DFT results

PET-OMAD-S (machine-learned potential) run on Ga2Zn [C2/m] finished: atomic volume = 17 Å3/atom
r2SCAN+D3(BJ) run on HfZrTiS6 [P3m1, No. 156] finished: atomic volume = 21 Å3/atom
PET-OMat-S (machine-learned potential) run on elpasolite Cs2NaYBr6 [Fm-3m] finished: atomic volume = 38 Å3/atom; vs observed: volume 36.12 Å³/atom (diffraction)
PBEsol run on CaScTiPt2 [I-4m2, No. 119] finished: atomic volume = 21 Å3/atom
PET-MAD-S 1.6 (machine-learned potential) run on Rb2Cu2HfS4 [C222, No. 21] finished: atomic volume = 24 Å3/atom
HSE06 run on Cu2ZnGeTe4 [I-42m, No. 121], +1.5% uniaxial strain along [100] finished: atomic volume = 28 Å3/atom
PET-MAD-S 1.6+D3(BJ) (machine-learned potential) run on AtCl3 [Cmc21, No. 36] finished: atomic volume = 31 Å3/atom
PET-MAD-S 1.6 (machine-learned potential) run on Ti2Ga [Cmcm, No. 63] finished: atomic volume = 16 Å3/atom; vs observed: Ti2Ga (P63/mmc): volume 16.15 Å³/atom (diffraction)
PBEsol run on Sc3Pd2Ag [P4/mmm, No. 123] finished: atomic volume = 18 Å3/atom
PET-OMat-S (machine-learned potential) run on BeCd3HgTe5 [P1, No. 1] finished: atomic volume = 33 Å3/atom
PBEsol run on cadmium metastannate [P21/m, No. 11] finished: atomic volume = 15 Å3/atom
r2SCAN run on L12 CrPt3 [Pm-3m], -1.5% biaxial strain in the (001) plane finished: atomic volume = 15 Å3/atom; vs observed: unstrained CrPt3 (Pm-3m): volume 14.52 Å³/atom (diffraction)
HSE06 run on ordered LaAl0.5Ga0.5 [Amm2, No. 38] finished: atomic volume = 29 Å3/atom
r2SCAN run on KBaAs [F-43m] finished: atomic volume = 40 Å3/atom
LDA run on ScGa2 [P6/mmm, No. 191] finished: atomic volume = 16 Å3/atom; vs observed: ScGa2 (Imma): volume 18.06 Å³/atom (diffraction)
GAM run on ScInZr4N6 [C2/m, No. 12] finished: atomic volume = 12 Å3/atom